DFT results

* Sr$_2$MgIr$_4$Ge$_3$ [P-4m2]: r2SCAN meta-GGA V/N 19.0 Å3/atom
* La2Ag3Sn6 [Cmcm]: r2SCAN meta-GGA V/N 25.9 Å3/atom
* LaSc$_2$Ir$_2$ [I4/mmm]: r2SCAN meta-GGA V/N 22.0 Å3/atom
* C13H6HgN4OS2 [C2/c]: r²SCAN+rVV10 V/N 12.4 Å3/atom
* monoclinic NbO(PO$_4$): r2SCAN meta-GGA V/N 14.3 Å3/atom [measured: volume = 14.10 Å³/atom (diffraction)]
* K$_2$S$_2$O$_8$ [P-1]: r2SCAN meta-GGA V/N 15.1 Å3/atom [measured: volume = 14.60 Å³/atom (diffraction)]
* CoZrBr6 [C2/c]: r²SCAN+U+rVV10 V/N 29.0 Å3/atom
* Ra2OIF [C2/m]: r²SCAN+rVV10 V/N 30.7 Å3/atom
* Zr$_2$WCo$_3$ [R-3m]: r2SCAN meta-GGA V/N 15.1 Å3/atom
* K$_3$YU$_2$Se$_6$ [C2/m]: r²SCAN+rVV10 V/N 29.9 Å3/atom
* Y$_3$Cu$_4$B$_4$C$_3$ [I4/mmm]: r2SCAN meta-GGA V/N 12.1 Å3/atom
* Ba$_3$PuO$_6$ [P2$_1$/c]: r2SCAN meta-GGA V/N 18.2 Å3/atom
* Sr$_2$SnGeN [P2$_1$/m]: r²SCAN+rVV10 V/N 25.1 Å3/atom
* ScHfGa$_3$ [Cmcm]: r2SCAN meta-GGA V/N 17.8 Å3/atom
* Mg$_3$Ag$_{13}$ [P4mm]: r2SCAN meta-GGA V/N 17.4 Å3/atom
* FrIn$_5$S$_8$ [C2/m]: r2SCAN meta-GGA V/N 24.6 Å3/atom
* Mg$_8$Rh$_2$Ga [C2/m]: r2SCAN meta-GGA V/N 18.3 Å3/atom
* Nb$_5$GaAs$_2$ [I4/mcm]: r2SCAN meta-GGA V/N 16.6 Å3/atom
* Y$_2$ScIr$_2$ [P4/mbm]: r2SCAN meta-GGA V/N 21.6 Å3/atom
* La$_2$ScCu$_3$Ge$_4$ [P-4m2]: r2SCAN meta-GGA V/N 19.5 Å3/atom
* Cs$_3$Pb$_2$I$_2$Cl$_5$ [I4/mmm]: r²SCAN+rVV10 V/N 39.4 Å3/atom
* CoRh$_2$Pt [P4/mmm]: r2SCAN meta-GGA V/N 13.7 Å3/atom
* NiPdAg [P4/nmm]: r2SCAN meta-GGA V/N 14.2 Å3/atom
* MnCo2Ru [P4/mmm]: r2SCAN meta-GGA V/N 12.3 Å3/atom
* AgGe$_3$Te$_4$ [Imm2]: r²SCAN+rVV10 V/N 25.7 Å3/atom
* NpICl3 [P21/m]: r²SCAN+rVV10 V/N 33.3 Å3/atom
* La$_6$Sb$_3$TeSe$_2$ [C2/m]: r²SCAN+rVV10 V/N 32.4 Å3/atom
* Ba$_4$Al$_3$Ge [Pmm2]: r2SCAN meta-GGA V/N 37.0 Å3/atom
* TiCr$_2$Ni$_9$ [P4/mmm]: r2SCAN meta-GGA V/N 11.1 Å3/atom
* SrLaMnWO$_6$ [I-4]: r²SCAN+U V/N 13.2 Å3/atom
* Ti3Cu3Ga2 [Pmmm]: r2SCAN meta-GGA V/N 14.3 Å3/atom
* NiRuPt$_6$ [C2/m]: r2SCAN meta-GGA V/N 14.7 Å3/atom